DFT results

Al3AuTi4 (space group P4/mmm) by HISS+SOC => computed energy gap 0.00 eV
CoIr3 (space group I4/mmm) by WC => computed energy gap 0.00 eV
SnCd3S3Se (space group P4/mmm), on the lattice of Cd3ZnS3Se by HSE06 => computed energy gap 0.00 eV
Ni3CuV4 (space group Fmm2), -1.5% biaxial strain in the (001) plane by r²SCAN => computed energy gap 0.00 eV
V3Cr3Sb2 (space group R32), at 20 GPa by rSCAN => computed energy gap 0.00 eV
2H-NiCsF3, spins alternating (0001) planes by HSE06 => computed energy gap 6.42 eV
PbAg2Pd3 (space group Cmmm) by LDA => computed energy gap 0.00 eV
ordered Cd0.5Mg0.5Se (space group Cmc2_1) by GLLB-SC => computed energy gap 1.57 eV
CuMnLi14O9 (space group P3), +1% biaxial strain in the (0001) plane by r²SCAN+rVV10 (remark: doubtful: the run may have ended in a false, metastable or unconverged electronic or spin state) => computed energy gap 0.00 eV
hexagonal NiS by rSCAN => computed energy gap 0.00 eV [experimental value: band gap = 0.15 eV (hexagonal NiAs-type, low-temperature phase, single crystal, optical reflectivity)]
C12H8Br2AuN4 (space group P-1), at 5 GPa by HSE06+D3(BJ) => computed energy gap 0.00 eV
Ag2SbGaTe4 (space group C2) by r²SCAN => computed energy gap 0.56 eV
YCr2AlO6 (space group R3), R3 order with 12% unlike pairs by HSEsol (remark: not the ground state) => computed energy gap 4.06 eV
Al2Sc2YN5 (space group I4/mmm) by HSE06 => computed energy gap 1.10 eV
Al2GaIn3Sb5P (space group Cm) by HSE06 => computed energy gap 0.90 eV
NiCoCr6V2Nb2 (space group P2/m) by PBEsol => computed energy gap 0.00 eV